DFT results

We ran HSE06 on NaSbTe2 (space group #166) and found that its calculated minimum vertical gap between the valence and conduction bands is 1.47 eV. In the lab, NaSbTe2 (alloy, Fm-3m) shows a band gap of 0.47 eV.
When Cs2Tl2V2O7 (space group #164) is calculated with HSE06, the calculated minimum vertical gap between the valence and conduction bands is 3.46 eV and the bandgap calculated with spin–orbit coupling (SOC) is 3.24 eV.
When LiCuS (space group #166) is calculated with HSE06, the calculated minimum vertical gap between the valence and conduction bands is 2.35 eV, the crystal density is 3.88 g cm⁻³ and the energy relative to competing phases is 17 meV atom⁻¹.
When MgMoO4·H2O (space group #2) is calculated with HSE06, the calculated minimum vertical gap between the valence and conduction bands is 5.81 eV.